DFT results

compound	space group	system	method	remark	result	expt.
In5Y4Sr(101) surface	P4/mmm	11.1 Å thin film	HSE06	doubtful	N(E) within ~0.2 eV of EF 0.602 states/eV per atom	-
Zr3TiMoC5	Cm	-	TM	-	N(E) within ~0.4 eV of EF 0.252 states/eV per atom	-
ordered In0.75Al0.25P0.75Sb0.25	Pm	neutral antisite Al on the In sublattice (next to 4 P), 32-atom supercell	HISS	-	calculated largest energy gap near the Fermi level 0.832 eV; calculated energy separation between the highest filled and lowest empty states 0.832 eV	-
Pd2GeO6	-	neutral O monovacancy (next to 1 Ge and 2 Pd) in a sheet, 27-atom supercell, elemental reference states	LAK	doubtful: it includes the strain energy of another functional's geometry	defect formation enthalpy ΔHf 2.2 eV	-
HgZn2S3	Pmm2	-	Stillinger-Weber (force field)	-	bulk elastic modulus 79 GPa	-
rhodochrosite (manganese carbonate)	R-3c	neutral C monovacancy, 40-atom supercell	HSE06	-	calculated energy separation between the highest filled and lowest empty states 0.000 eV; net μ_spin per cell 2 Bohr magnetons; maximum site-projected spin moment 4.605 Bohr magnetons	-
SnAgSb	F-43m	neutral interstitial H, 24-atom supercell, elemental reference states	HSE06	doubtful: it includes the strain energy of another functional's geometry	defect formation enthalpy ΔHf 1.1 eV	-
Au3Ni2Ti3	P-62m	Sc atom occupying a Ti lattice site, 1 in every 9 substituted	optB88-vdW	doubtful: it includes the strain energy of another functional's geometry	substitutional energy -0.8 eV	-
ZnCd2Se3(010) surface	Imm2	6.3 Å thin film	HSE12	-	calculated band gap Eg 2.6 eV	bulk ZnCd2Se3 (alloy, P63mc): band gap = 1.99 eV (295 K, photoluminescence)
Sc5SiSe3S	Cm	-	AM05	doubtful: it includes the strain energy of another functional's geometry	formation energy -1.5 eV/atom	-
PtCa2Si	R3m	-	HSE06	-	N(E) within ~0.4 eV of EF 0.521 states/eV per atom	-
Ga2Al3Sb5	I-4m2	neutral Sb vacancy (next to 4 Ga), 30-atom cell, from the pure elements	r2SCAN+D3(BJ)-ATM	doubtful: it includes the strain energy of another functional's geometry	defect formation enthalpy ΔHf 3.5 eV	-
TiNiSi2	-	(100) film, about 11 Å thick (on the ordered crystal's own axes), with Ta for the outermost Ti	TM	-	workfunction 4.6 eV	-
RuPd3Si2Ge2	Pm	-	r2SCAN	-	calculated band gap Eg 0.0 eV	-
Cu3Co2Ti3	P-62m	-	EAM (force field)	-	second-order elastic constant C44 67.78 GPa; Poisson's ratio from the Hill-averaged bulk and shear moduli 0.359; polycrystalline longitudinal elastic wave velocity vl 4.674 km/s; transverse wave speed cT in a polycrystalline solid 2.192 km/s; θD^el 301.7 K	-
Mg2TiIr5B2	P4/mbm	N substituting for B, 1 in 8	r2SCAN	-	N(E) within ~0.4 eV of EF 0.196 states/eV per atom	-